DFT results

Lu2Sc2C3 (I213) was studied in HSE, where its computed Eg (direct) equals 1.15 eV.
Within HSE, cubic magnesium nitrate (Pa3̄) is found to have a computed Eg (direct) of 6.02 eV, a mass density of 2.24 g cm⁻³ and an E_hull (compound itself excluded from the hull) of -187 meV per atom. In experiments on it, the density is 2.3 g/cm³ (cubic, approximate).
tetragonal ordered LiZnGaAs₀.₅P₁.₅ (P4̄m2) was studied in HSE, where its computed Eg (direct) equals 1.55 eV, its mass density equals 4.15 g cm⁻³ and its E_hull (compound itself excluded from the hull) equals 48 meV per atom.
orthorhombic arsenic dioxide (Pnma) was studied in HSE, where its computed Eg (direct) equals 5.72 eV and its computed band gap including spin-orbit coupling equals 5.52 eV.
Within r2SCANh, rhombohedral LiNbB₂O₆ (R3̄) is found to have a computed Eg (direct) of 4.72 eV, a computed band gap including spin-orbit coupling of 4.71 eV, a mass density of 3.70 g cm⁻³ and an E_hull (compound itself excluded from the hull) of 73 meV per atom.
Within HSE, monoclinic Ti₂PbO₆ (C2/m) is found to have a computed Eg (direct) of 2.58 eV and a computed band gap including spin-orbit coupling of 2.29 eV.
monoclinic tungsten trioxide (P2₁/c) was studied in r²SCAN, where its computed Eg (direct) equals 2.02 eV. When WO3 (P21/c) is measured, the smallest direct gap is 3.5 eV (direct optical gap, photoelectrochemical).
Within HSE, monoclinic ordered Cs₁.₅Na₀.₅PdC₂ (Cm) is found to have a computed Eg (direct) of 2.22 eV and a computed band gap including spin-orbit coupling of 2.13 eV.
Within HSEsol, orthorhombic Au₄AgI₅ (C222₁) is found to have a computed Eg (direct) of 2.96 eV, a computed band gap including spin-orbit coupling of 2.73 eV, a mass density of 7.48 g cm⁻³ and an E_hull (compound itself excluded from the hull) of 37 meV per atom.
Within HSE, Y4Rh3PtSbTe3 (R3m) is found to have a computed Eg (direct) of 0.64 eV.
Ag2CuTaTe4 (P-42m) was studied in HSE, where its computed Eg (direct) equals 2.26 eV.
tetragonal ordered AgIn₀.₅Al₀.₅Te₂ (I4̄) was studied in HSE, where its computed Eg (direct) equals 1.52 eV.
Within HSE, orthorhombic HgAg₂SiTe₄ (Pmn2₁) is found to have a computed Eg (direct) of 0.75 eV.
Within HSE, tetragonal Rh₂ScTmTe₂ (I4̄2d) (remark: 4f levels left out) is found to have a computed Eg (direct) of 0.80 eV.
trigonal HfPd₂Se₂S₄ (P3̄m1) was studied in HSE, where its computed Eg (direct) equals 1.29 eV.
zinc-blende gallium arsenide (F4̄3m) was studied in HSE, where its computed Eg (direct) equals 1.28 eV, its computed band gap including spin-orbit coupling equals 1.17 eV, its mass density equals 5.24 g cm⁻³ and its E_hull (compound itself excluded from the hull) equals -451 meV per atom. As measured, it has a band gap of 1.42 eV (300 K), a band gap of 1.4 eV (cubic, 298 K) and a density of 5.32 g/cm³ (semi-insulating).
rhombohedral LiAsSe₂ (R3̄m) was studied in HSE, where its computed Eg (direct) equals 1.68 eV. As measured, LiAsSe2 (Cc) has a band gap of 1.11 eV (powder).
Within HSE, chalcopyrite silver aluminum selenide is found to have a computed Eg (direct) of 2.31 eV. Measurements on it find a band gap of 2.55 eV.
tetragonal CuSi₂BS₆ (I4̄2d) was studied in r²SCAN, where its computed Eg (direct) equals 2.33 eV.
Within HSE, monoclinic samarium tantalate (P2/c) (remark: 4f levels left out) is found to have a computed Eg (direct) of 6.03 eV and a computed band gap including spin-orbit coupling of 5.58 eV. Experimentally, SmTaO4 (C2/c) has an optical gap of 3.68 eV (diffuse reflectance). Experimentally, SmTaO4 (monoclinic) has an optical gap of 3.68 eV (diffuse reflectance).
Within HSE, rhombohedral aluminum chloride (R3̄c) is found to have a computed Eg (direct) of 4.69 eV.
Within HSE, orthorhombic TiSeO₄ (Pna2₁) is found to have a computed Eg (direct) of 3.90 eV.
wurtzite GaN (P63mc) was studied in HSE, where its computed Eg (direct) equals 3.21 eV, its computed band gap including spin-orbit coupling equals 3.20 eV, its mass density equals 6.11 g cm⁻³ and its E_hull (compound itself excluded from the hull) equals -554 meV per atom. Experimentally, GaN (P63mc) has a band gap of 3.4 eV (2H), a band gap of 3.4 eV (wurtzite, at Γ) and a density of 6.1 g/cm³ (wurtzite, 300 K).
Within HSE, Al6WO12 (R-3) is found to have a computed Eg (direct) of 4.70 eV and a computed band gap including spin-orbit coupling of 4.56 eV.
Within r2SCAN+U, triclinic V₅Nb₃O₂₀ (P1) is found to have a computed Eg (direct) of 2.34 eV.
HoVO4 (I41/amd) was studied in HSE (remark: 4f levels left out), where its computed Eg (direct) equals 4.48 eV and its computed band gap including spin-orbit coupling equals 4.48 eV. Experimentally, it has a band gap of 3.79 eV (optical absorption).
Within HSE, rhombohedral TiCuLiO₃ (R3c) is found to have a computed Eg (direct) of 2.86 eV, a mass density of 4.87 g cm⁻³ and an E_hull (compound itself excluded from the hull) of 255 meV per atom.
Within HSE, triclinic WNa₄O₅ (P1̄) is found to have a computed Eg (direct) of 5.06 eV.
Within r2SCAN+U, monoclinic Fe₂MnO₅ (C2/c) is found to have a computed Eg (direct) of 1.37 eV.
SnGe4Si3 (I-42m) was studied in HSE, where its computed Eg (direct) equals 1.08 eV, its mass density equals 4.46 g cm⁻³ and its E_hull (compound itself excluded from the hull) equals 46 meV per atom.
Within HSE, SmBiO3 (R-3) (remark: 4f levels left out) is found to have a computed Eg (direct) of 4.20 eV and a computed band gap including spin-orbit coupling of 4.00 eV.
Within HSE, cation-ordered rock-salt lithium orthoniobate is found to have a computed Eg (direct) of 5.51 eV.